* In2GaYN4 (Amm2): PET-OMat-S (machine-learned potential) atomic volume 15.6 Å3/atom
* SnHg5S3Te3 (Cm): DFT (PBEsol) atomic volume 24.4 Å3/atom
* Hg2ZnTe3 (P-3m1): HISS atomic volume 26.3 Å3/atom
* Co2NiAl (Fm-3m), +1.6% uniaxial strain along [111]: MEAM (force field) atomic volume 11.4 Å3/atom
* Y3CuSe6 (P-1), +3% uniaxial strain along [001]: DFT (r2SCAN) atomic volume 25.6 Å3/atom
* Ag2ZnSiO4 (Pc), -0.8% biaxial strain in the (001) plane: PET-MAD-S 1.6 (machine-learned potential) atomic volume 12.9 Å3/atom [lab value: unstrained Ag2ZnSiO4 (Pc): volume 12.98 Å³/atom (diffraction)]
* HfVAl2N2 (Amm2): MACE-MPA-0 (machine-learned potential) atomic volume 11.9 Å3/atom
* Ti4C5 (I4/m): DFT (r2SCAN) atomic volume 11.2 Å3/atom